Simulation summary

1. Mg2SiGeO6 in #12: DD-r2SCANH computed smallest direct gap 7.344 eV
2. PtSnS3Se in #8, +3% strain along the [001] axis, no transverse cell relaxation: HSE06+D3(BJ) computed band gap 1.1 eV
3. Pb7Si3C4 in #160: DFT-LDA density of states within about 0.4 eV of the Fermi level 0.350 states/eV per atom
4. Al6Mn3VNb2 in #44: r²SCAN highest zone-centre vibration of the computed cell 426.4 cm⁻¹, energy of mixing from VMnAl2 and NbMnAl2 in the F-43m structure 1.891 meV/atom
5. Mg2SiS4 in Fd-3m: HSE12 computed smallest direct gap 2.570 eV
6. Al3GaAs2Sb2 in C2: rSCAN (remark: doubtful: it includes the strain energy of another functional's geometry) energy of mixing from Al2AsSb and Ga2AsSb in the I-42d structure 2.431 meV/atom
7. NiTa2O6 in C2/m: HSE formation energy -2.6 eV/atom
8. Ni4Ti2ZrHfGe4 in #6, strained +2.25% in shear between [010] and [001]: HSE lowest optical phonon at the zone centre (negative if imaginary) 113.9 cm⁻¹
9. InAgAuPd in #119: LDA (VWN) density of states within about 0.2 eV of the Fermi level 0.384 states/eV per atom, mean Fermi velocity 9.438 10⁵ m/s
10. InGaBaS4 in #125: SevenNet-0 (machine-learned potential) formation energy -1.1 eV/atom
11. M'-TaLuO4, +2.4% (100) biaxial strain, out-of-plane dimension fixed: GGA-PBEsol energy relative to the unstrained cell 12.04 meV/atom, mean in-plane stress, positive in tension 5.908 GPa
12. CaZrNb2B8 in Immm: GGA-PBEsol elastic Debye temperature 968.1 K
13. InAgI4 in #82, at 3 GPa: TASK computed smallest direct gap 2.726 eV
14. Ca2SnGeS4 in P2/m, on the lattice of Ca2SnGeSe4: HSE mean distance to the nearest neighbour 2.943 Å, mean distance from the S site to its 6 nearest neighbours 2.961 Å
15. RuPt2Al4 in R-3m, +1% uniaxial strain along [0001]: HSE volume 15 Å³/atom
16. LaCl2Br in #166: HSE06+D3 computed band gap 4.6 eV
17. HgMg3Se4 in #215, under biaxial strain of +2.4% in the (111) plane: GGA-PBEsol energy relative to the unstrained cell 7.569 meV/atom, mean in-plane stress, positive in tension 1.881 GPa
18. MnCd2I5Cl in #8, +3% [100] uniaxial strain: DSH largest spin moment on one atom 4.704 μB
19. MgBaGeSe4 in #125: GGA-PBEsol static dielectric constant 8
20. ZrAg3KSe4 in #215: GAM (remark: without LO-TO splitting) highest zone-center phonon frequency 248 cm-1
21. InCdAs2 in P2/m: r2SCAN+SOC volume 24 Å³/atom
22. InSnAu2Sb in #156: GGA-PBEsol lowest optical phonon at the zone centre (negative if imaginary) 49.46 cm⁻¹, resistivity from phonons at 300 K (in the basal plane) 24.14 μΩ cm, resistivity from phonons at 300 K (along c) 23.68 μΩ cm, electron-phonon coupling constant λ 1.153, electrons' mean free path at 300 K 4.643 nm
23. MoN2F4 in #2, at 2 GPa: rVV10 largest spin moment on one atom 1.198 μB
24. CsRb3Se2 in P-4m2: rMS-RPBEl computed band gap 2.3 eV
25. K2CuIrH6 in P-3m1, +0.5% biaxial strain in the (0001) plane: vdW-DF-cx energy relative to the unstrained cell 0.115 meV/atom, mean in-plane stress, positive in tension 0.271 GPa
26. Cs2PoI6 in I4/m, +1.5% biaxial strain in the (001) plane: r²SCAN volume 49 Å³/atom; vs observed: unstrained Cs2PoI6 (Fm-3m): volume = 45.52 Å³/atom (diffraction)
27. SiGe5 in #44: HSEsol volume 22 Å³/atom
28. GaFe7 in #139: HSE volume 13 Å³/atom
29. Sr5BaSO3Te2 in #8: HSE computed smallest direct gap 2.103 eV
30. Hg2Li2TeSe in #12: optPBE-vdW computed band gap 0.3 eV
31. In2Pd in #166, constrained to the AgIn2 lattice: HSE computed band gap 0.0 eV
32. In2Sr3As4 in #12: r²SCAN mean electron effective mass 0.33 m_e